First-principles data

Within r2SCAN meta-GGA, Cd1 Cs1 Sb1 (space group #187) is found to have an ε_∞ (r2SCAN) of 10.49.

Within r2SCANh, Au1 Ga1 Zr1 (space group #216) is found to have a total magnetic moment per atom of 0.00 μ_B/atom.

Within HSE06 hybrid DFT, Ca1 Na1 O3 Sc1 (space group #12) is found to have a calculated smallest direct band-gap energy E_g,dir of 5.68 eV.

Within r2SCAN meta-GGA, Bi2 Ni1 O6 Ti1 (space group #7) is found to have a total magnetic moment per atom of 0.00 μ_B/atom.

Br4 Hg1 Li2 (space group #82) was studied in HSEsol, where its calculated bandgap energy equals 3.66 eV.

B1 C1 Ca2 N1 (space group #8) was studied in r2SCAN meta-GGA, where its ε_∞ (r2SCAN) equals 5.83.

Within r2SCAN+rVV10, Bi2TeSe2 (space group R3m) is found to have an average volume per atom of 31.0 A^3/atom. When Bi2TeSe2 (R-3m) is measured, the volume is 29.43 Å³/atom (diffraction).

In1 La1 Li1 Mg1 (space group #216) was studied in r2SCAN meta-GGA, where its total magnetic moment per atom equals 0.00 μ_B/atom.

Within an optimally tuned hybrid (PBE-based), F4 K2 Mg1 (space group #139) is found to have a calculated direct–fundamental bandgap difference (optimally tuned hybrid functional) of 0.16 eV, a tuned short-range exact-exchange mixing parameter of 46.2 % and a Wannier spread Ω of the orbital used for tuning of 0.68 Å².

Ba1 Ge2 Rh5 Sn1 (space group #63) was studied in r2SCAN meta-GGA, where its average volume per atom equals 18.8 A^3/atom.

P4 Ru1 Si4 (space group #1) was studied in r2SCAN, on the structure from r2SCAN+rVV10, of the electrons alone, where its refractive index n (r2SCAN) equals 3.671 and its birefringence Δn (r2SCAN) equals 0.102.

Within r2SCAN+rVV10, natisite-type Li2TiGeO5 is found to have an average volume per atom of 10.6 A^3/atom.